Computed values

According to PET-OMat-S (machine-learned potential), In1 Nb3 (space group P4/mmm) has a volume of 19.2 Å³/atom. In experiments on In1 Nb3 (Pm-3n), the volume is 18.64 Å³/atom (diffraction).
According to PBEsol, La2 Mg1 O6 Ti1 (space group C2/m) has a volume of 12.0 Å³/atom. Experiment gives La2 Mg1 O6 Ti1 (P21/c) a volume of 12.10 Å³/atom (diffraction).
According to LDA, Hg1 Sc2 Se1 Te3 (space group P1) has a volume of 31.9 Å³/atom.
According to r2SCAN, Ag1 Br6 Fr2 Lu1 (space group Fm-3m) (-1.5% [110] uniaxial strain) has a volume of 35.1 Å³/atom.
According to BEEF-vdW, S1 Se5 Ti2 Zr1 (space group Cm) has a volume of 24.8 Å³/atom.
According to r2SCAN, aluminum niobate (space group Cmmm) (+3% [100] uniaxial strain) has a volume of 10.6 Å³/atom.
At the HSE06+D3 level, Al2 Br1 Cl1 S2 (space group Cm) shows a volume of 26.6 Å³/atom.
At the r2SCAN level, As5 Ga2 In3 (space group Imm2) shows a volume of 26.1 Å³/atom.
According to PBEsol, Al1 Mo1 Ni2 (space group P4/mmm) has a volume of 12.2 Å³/atom.
According to PET-MAD-S 1.6 (machine-learned potential), As2 B1 Rb3 (space group C2/c) (3 GPa) has a volume of 30.6 Å³/atom. In experiments on As2 B1 Rb3 (C2/c) at ambient pressure, the volume is 34.62 Å³/atom (diffraction).
At the rMS-RPBEl level, Al2 Cu1 Ni1 Pt2 (space group R3m) shows a volume of 16.2 Å³/atom.
At the PBEsol level, As1 Hf1 P1 Ti1 (space group P-6m2) shows a volume of 17.0 Å³/atom.
At the HSE06+D3(BJ) level, Mo3 Re1 S4 Se2 Te2 (space group P3m1) shows a volume of 18.8 Å³/atom.
At the PBEsol level, C1 N4 Sn2 (space group Aea2) (+2.4% [001] uniaxial strain) shows a volume of 19.4 Å³/atom.
According to r2SCAN, Ga1 I1 O6 Sn1 (space group P312) has a volume of 13.5 Å³/atom.
At the HSE06 level, Sb1 Sc1 Se1 (space group P4/nmm) (+1.5% [001] uniaxial strain) shows a volume of 24.2 Å³/atom.